Computed values

When NiAs-type SnCu in P63/mmc is calculated with HSE06, the volume is 19 Å³/atom. When SnCu (P63/mmc) is measured, the volume is 19.33 Å³/atom (diffraction).

We ran r²SCAN-L on bcc Ru and found that its volume is 14 Å³/atom. Measurements on Ru (P63/mmc) find a volume of 13.57 Å³/atom (diffraction).

We ran r²SCAN+D4 on Cl4CsK2Tl in P2/m and found that its volume is 34 Å³/atom.

When Ca2SrZn2 in Cmmm is calculated with HSE06, the volume is 33 Å³/atom.

When BaN2Sn in I-42d is calculated with PET-OMAD-S (machine-learned potential), the volume is 18 Å³/atom.

When Li2MgGeTe4 in I-4 is calculated with LDA, the volume is 30 Å³/atom.

We ran mBEEF on Heusler Co2FeGa and found that its volume is 11 Å³/atom. Measurements on Co2FeGa (Fm-3m) find a volume of 11.80 Å³/atom (diffraction).

When AuCdCuGeS3Te in P1 (at a pressure of 4 GPa) is calculated with PBEsol, the volume is 21 Å³/atom.

When SiSn in P-6m2 is calculated with PET-OMAD-S (machine-learned potential), the volume is 27 Å³/atom.

When BiCuOPd in P4/nmm is calculated with r²SCAN+SOC, the volume is 19 Å³/atom.

We ran SevenNet-0 (machine-learned potential) on BiAsOS2 in Ima2 and found that its volume is 20 Å³/atom.

We ran PBEsol on AuCuZr2 in I4/mmm and found that its volume is 18 Å³/atom.

When BaCl2O4Sb2Sr in Amm2 is calculated with r2SCAN, the volume is 20 Å³/atom.

When AgC2Pd in P63/mmc is calculated with MS1, the volume is 13 Å³/atom.

When Ag3InSr2 in Cm (at a pressure of 1 GPa) is calculated with vdW-DF2, the volume is 29 Å³/atom.

When NOSc2 in R-3m is calculated with BEEF-vdW, the volume is 11 Å³/atom.